Simulation summary

rhombohedral ClLuPSc (R3m) by GGA-PBE -> mean density of states in a window of roughly ±0.2 eV centred on E_F 0.397 states/eV per atom, average electron speed at the Fermi level 4.291 10⁵ m/s
cubic dimercury oxide (Pn-3m) by AM05 -> cell volume per atom 22.4 Å3/atom
rock-salt LaN (Fm-3m) by SevenNet-l3i5 (machine-learned potential) -> bulk modulus 127 GPa [expt.: bulk modulus 135 GPa (rocksalt (B1), powder, 300 K, high-pressure XRD)]
monoclinic CuO4Zn3 (C2/m), under biaxial strain of -1.5% in the (001) plane, other dimensions fixed by LDA -> net magnetic moment μ 0.11 μB per atom
hexagonal ordered W0.5Mo0.5Te2 (P-6m2), under biaxial strain of +3% in the (0001) plane, other dimensions fixed by PBE0@PBE -> computed minimum direct band gap 1.856 eV
monoclinic CuLiO2 (C2/m), at 10 GPa by GGA-PBE -> computed VBM–CBM gap 0.24 eV
wurtzite carborundum, initial structure: wurtzite by PBE+D4 (remark: doubtful: it includes the strain energy of another functional's geometry) -> E_form -0.32 eV/atom [expt.: SiC (phase not stated): formation enthalpy -15 kcal/mol (298 K)]
InGaS2 (P-6m2), +4.5% biaxial strain in the (0001) plane by MACE-MPA-0+D3(BJ) (machine-learned potential) -> cell volume per atom 26.4 Å3/atom
rhombohedral GaN4Sc2Y (R3m) by PET-OMAD-S (machine-learned potential) (remark: without LO-TO splitting) -> top zone-centre optical mode 644 1/cm
trigonal ordered Ga0.5Al0.5N (P3m1), under biaxial strain of -1.5% in the (0001) plane, other dimensions fixed by GGA-PBE -> computed minimum direct band gap 2.570 eV
orthorhombic BaO6Pb2Sr (Imm2) by GGA-PBEsol (remark: doubtful) -> direction-averaged hole mass m_h (harmonic mean) 0.919 m0
RuCoSi4 (P4/mmm), at 16 GPa by GGA-PBEsol -> cell volume per atom 12.7 Å3/atom
cubic perovskite caesium lead fluoride, biaxial ε_∥ = +2%, (001) plane by MACE-MPA-0 (machine-learned potential) -> cell volume per atom 24.4 Å3/atom [expt.: unstrained CsPbF3 (Pm-3m): volume 22.12 Å³/atom (diffraction)]
trigonal ordered In0.5Al0.5N (P3m1) by GW (G0W0@PBE) -> computed VBM–CBM gap 1.79 eV [expt.: In0.5Al0.5N (alloy, wurtzite, P63mc): optical gap 2.56 eV (film, sputtered on sapphire, degenerate n-type 10^20-10^21 cm-3, Burstein-Moss shifted)]
tetragonal Ba2O6SnZr (P4/mmm), with the lattice vectors of Ba2SnTiO6 by GGA-PBE -> computed VBM–CBM gap 3.71 eV [expt.: unstrained BaZr0.5Sn0.5O3 (alloy, Pm-3m): band gap 4.2 eV (UV-vis diffuse reflectance at room temperature)]
trigonal BaO3Sr2 (P-3m1), [0001] axis strained uniaxially by -2% by GGA-PBEsol -> average lateral strain 0.583 %
orthorhombic O8SnTi2Zr (Pmm2) by GGA-PBEsol -> effective mass of electrons 0.94 m0
hafnium silicon telluride, ultrathin sheet, +1% in-plane biaxial strain by optB88-vdW -> workfunction 5.04 eV
cubic CoFeNi2 (F-43m) by EAM (force field) (remark: without LO-TO splitting) -> top zone-centre optical mode 276 1/cm
Si5Ge3 (P-43m), at 0.5 GPa by r²SCAN -> lowest optical phonon frequency at Γ (imaginary shown as negative) 107.9 1/cm
hexagonal MoSe2Te2W (P-6m2), biaxial ε_∥ = +1%, (0001) plane by GLLB-SC (remark: doubtful) -> direction-averaged hole mass m_h (harmonic mean) 0.937 m0
zinc gallium oxide, ultrathin sheet by HSE06 -> computed VBM–CBM gap 2.32 eV
triclinic barium digermanate (P-1) by GGA-PBEsol (remark: doubtful) -> direction-averaged hole mass m_h (harmonic mean) 2.494 m0
trigonal C3Ge3Si5Zr (P3m1) by SevenNet-0 (machine-learned potential) -> modulus of rigidity (Hill average) 26.44 GPa, E_Hill 73.69 GPa, elastic tensor component C11 140.6 GPa, elastic tensor component C12 77.85 GPa, elastic tensor component C13 108.7 GPa, elastic tensor component C33 220.5 GPa